Simulation summary

Task: estimate the r2SCAN+SOC result for SnTi<sub>3</sub> (Pm-3m) ((110) plane strained biaxially by +2.4%).
Answer: volume per atom 18.5 Å³ per atom

Measurements on unstrained O3W (P21/c) find a smallest direct gap of 3.5 eV (direct optical gap, photoelectrochemical).
Task: estimate the HSE06 result for monoclinic O<sub>3</sub>W (P2<sub>1</sub>/c) ((010) plane strained biaxially by +0.5%).
Answer: theoretical minimum vertical band gap 2.648 eV

Task: estimate the PBEsol result for ordered Ti<sub>2</sub>AlSn<sub>2.5</sub>Ge<sub>0.5</sub> (Cm).
Answer: electronic density of states near the Fermi level (within about 0.4 eV) 0.451 states/eV per atom

Q: What does r2SCAN give for SrFeBi2O6 (R3) (spins up-up-down)?
A: The net spin moment is 0.13 Bohr magnetons per atom.

Measurements on Ga0.25Al0.75N (alloy, wurtzite, P63mc) find a band gap of 5.25 eV (film, 300 K, deep-UV photoluminescence).
Q: What does LDA give for ordered Ga<sub>0.25</sub>Al<sub>0.75</sub>N (R3m)?
A: The theoretical energy gap is 2.97 eV.

Q: What does PET-MAD-S 1.6 (machine-learned potential) give for C<sub>2</sub>GaNb<sub>4</sub> (R-3m) (-1% axial strain in the [11-20] direction)?
A: The E(ε) − E(0) is 1.260 meV atom⁻¹ and the uniaxial stress (+ tensile, − compressive) is -2.711 GPa.

Q: What does r2SCAN give for Co<sub>3</sub>Ni (I4/mmm) (+2% axial strain in the [110] direction)?
A: The net spin moment is 1.54 Bohr magnetons per atom.

Q: What does LDA give for FeSbTa (P6<sub>3</sub>mc) (remark: doubtful: it includes the strain energy of another functional's geometry)?
A: The ΔE<sub>f</sub> is -0.18 eV/atom.

Task: estimate the PBEsol result for AlLu<sub>3</sub>O<sub>6</sub> (R3) (at 9 GPa).
Answer: m<sub>e</sub>* 0.42 m_0

Q: What does PBEsol give for BiO<sub>6</sub>PSr (P312)?
A: The m<sub>e</sub>* is 0.45 m_0.

Q: What does LDA give for Cu2CdPbS3Te (Cm)?
A: The electronic density of states near the Fermi level (within about 0.2 eV) is 0.297 states/eV per atom.

Task: estimate the MEAM (force field) result for MoPt<sub>3</sub> (Pm-3m) ((001) plane strained biaxially by +1.5%).
Answer: volume per atom 14.9 Å³ per atom

Q: What does HSE06 give for CaFeCoC2 (I-4m2)?
A: The volume per atom is 11.4 Å³ per atom.

Task: estimate the rVV10 result for ordered TaPtSe<sub>2.5</sub>Te<sub>1.5</sub> (P3m1).
Answer: lowest q = 0 optical phonon frequency ν<sub>opt</sub> (minus sign if imaginary) 16.07 cm-1

Task: estimate the WC result for BaZn2Bi2 (I4/mmm) (+1.5% uniaxial strain along [110]).
Answer: electronic density of states near the Fermi level (within about 0.2 eV) 0.268 states/eV per atom

Task: estimate the r2SCAN result for CuO<sub>6</sub>V<sub>2</sub> (P-1) (-1% axial strain in the [001] direction).
Answer: volume per atom 12.2 Å³ per atom